Q: What does rVV10 give for monoclinic AlBiSe in P2_1/m, #11 (+2.4% axial strain along [010] at fixed cross-section)?
A: The lowest optical phonon at the zone centre (negative if imaginary) is 45.43 cm⁻¹.

Q: What does DFT-PBEsol give for orthorhombic Mo2PtNi in Pmm2, #25 (in the unit cell of Mo2PtAg)?
A: The density of states within about 0.2 eV of the Fermi level is 0.907 states/eV per atom, the mean Fermi velocity is 3.057 10⁵ m/s, the Drude plasma energy (mean over directions) is 4.681 eV and the resistivity times mean free path, ρλ (mean over directions) is 9.575 10⁻¹⁶ Ω m².

When unstrained Si3N4 (cubic spinel, Fd-3m) is measured, the band gap is 4.8 eV (powder, soft X-ray absorption and emission spectroscopy).
Q: What does DFT-r2SCAN give for spinel Si3N4 (+4.5% [111] uniaxial strain)?
A: The theoretical band gap is 3.52 eV.

Q: What does SevenNet-0+D3(BJ) (machine-learned potential) give for BaZrN2 in I-42d?
A: The formation energy is -1.29 eV per atom.

Task: estimate the DFT-PBEsol result for SrPd2Sb in R-3m.
Answer: elastic Debye temperature 225.3 K

Q: What does DFT-r2SCAN give for monoclinic ordered Hf0.5Zr0.5O2 in P2/c, #13 (remark: without LO-TO splitting)?
A: The highest zone-center phonon frequency is 805 cm⁻¹.

Task: estimate the DFT-HSE06 result for InGa2BSb3P in Cm.
Answer: volume 25.2 Å³ per atom

Task: estimate the GFN1-xTB (tight binding) result for rhombohedral ordered Si0.25Ge0.75 in R3m, #160 (+3% (0001) biaxial strain, out-of-plane dimension fixed).
Answer: lowest optical phonon at the zone centre (negative if imaginary) 48.77 cm⁻¹

Q: What does DFT-PBEsol give for Sn3As2SeS5 in P1?
A: The longest distance from As to its first shell of neighbours is 2.455 Å.

Q: What does MS2 give for orthorhombic TiMo2TaSi4 in Pmm2, #25?
A: The density of states within about 0.2 eV of the Fermi level is 0.441 states/eV per atom.

Q: What does DFT-PBEsol give for BaMgS2 in Pnma?
A: The mean electron effective mass is 0.49 electron masses.

Q: What does DFT (LDA) give for K2BeGeTe4 in I-4 (+2% biaxial strain in the (001) plane)?
A: The volume is 31.3 Å³ per atom.

Task: estimate the DFT-HSE06 result for hexagonal Hf2Se in P6_3/mmc, #194.
Answer: density of states within about 0.2 eV of the Fermi level 0.316 states/eV per atom

Task: estimate the MACE-MPA-0 (machine-learned potential) result for La2Ru2Zn in Immm.
Answer: volume 21.9 Å³ per atom

Q: What does PET-MAD-S 1.6 (machine-learned potential) give for tetragonal Y2PBi in P4/nmm, #129 (remark: without LO-TO splitting)?
A: The highest zone-center phonon frequency is 327 cm⁻¹.

Q: What does WC give for rhombohedral LaCuO3?
A: The density of states within about 0.2 eV of the Fermi level is 0.280 states/eV per atom.

Q: What does DFT-PBEsol give for tetragonal ordered AuIn0.2Al0.8 in P4/mmm, #123?
A: The density of states within about 0.2 eV of the Fermi level is 0.341 states/eV per atom.

Task: estimate the DFT-PBEsol result for ZrTiFeAl3 in R3m (remark: without LO-TO splitting).
Answer: highest zone-center phonon frequency 507 cm⁻¹

Task: estimate the DFT-r2SCAN result for cubic ZrRu2Ge in Fm-3m, #225.
Answer: volume 15.2 Å³ per atom

Task: estimate the DFT-PBEsol result for rhombohedral ordered Mg0.8Cd0.2S in R3m, #160 (in the unit cell of Mg4CdSe5).
Answer: theoretical band gap 1.82 eV

Task: estimate the DFT-r2SCAN result for hexagonal PtZnAg2 in P-6m2, #187 (in the unit cell of PtAuAg2).
Answer: resistivity from phonons at 300 K (in the basal plane) 5.987 μΩ cm, resistivity from phonons at 300 K (along c) 11.52 μΩ cm, electron-phonon coupling constant λ 0.322 and electrons' mean free path at 300 K 14.75 nm

Q: What does r²SCAN+D3(BJ) give for monoclinic InScO2 in C2/m, #12?
A: The density of states within about 0.4 eV of the Fermi level is 0.292 states/eV per atom.

Task: estimate the vdW-DF-cx result for trigonal K2La2SSe3 in P3m1, #156.
Answer: volume 30.9 Å³ per atom

Q: What does DFT-r2SCAN give for tetragonal Bi2O2Se in I4/mmm, #139 ([001], [110] shear strain component = +3%)?
A: The energy relative to the unstrained cell is 0.505 meV/atom and the shear stress is 0.329 GPa.

Q: What does GW (G0W0@HSE06) give for monoclinic Cu2CdSnTeS3 in Cm, #8?
A: The theoretical band gap is 0.68 eV.

Q: What does DFT-PBEsol give for tetragonal LaRuCoAs2 in I-4m2, #119?
A: The lowest optical phonon at the zone centre (negative if imaginary) is 101.7 cm⁻¹, the resistivity from phonons at 300 K (in the basal plane) is 80.46 μΩ cm, the resistivity from phonons at 300 K (along c) is 34.97 μΩ cm, the electron-phonon coupling constant λ is 0.578 and the electrons' mean free path at 300 K is 3.915 nm.

Q: What does DFT-PBEsol give for Ni3Cu2Ga in P2/m?
A: The density of states within about 0.4 eV of the Fermi level is 0.718 states/eV per atom.

Task: estimate the MACE-MPA-0 (machine-learned potential) result for tetragonal ordered Cs0.5K1.5S in P-4m2, #115.
Answer: lowest optical phonon at the zone centre (negative if imaginary) 43.85 cm⁻¹

Q: What does PET-MAD-S 1.6 (machine-learned potential) give for Mg2Pt6B in Fm-3m (remark: without LO-TO splitting)?
A: The highest zone-center phonon frequency is 649 cm⁻¹.

Task: estimate the DFT-PBEsol result for Sr4BaTe5 in I4/mmm.
Answer: static dielectric constant 12.1

Q: What does DFT-HSE06 give for tetragonal Y3Zn2Al in P4/mmm, #123?
A: The elastic constant C33 is 91.04 GPa, the elastic constant C44 is 63.51 GPa, the Poisson's ratio (Hill average) is 0.227, the longitudinal speed of sound in a polycrystal is 4.842 km/s, the transverse speed of sound in a polycrystal is 2.877 km/s and the elastic Debye temperature is 332.6 K.

Task: estimate the HSE12s result for trigonal VTi2SiC4 in P3m1, #156 (-1% [11-20] uniaxial strain).
Answer: theoretical band gap 0.00 eV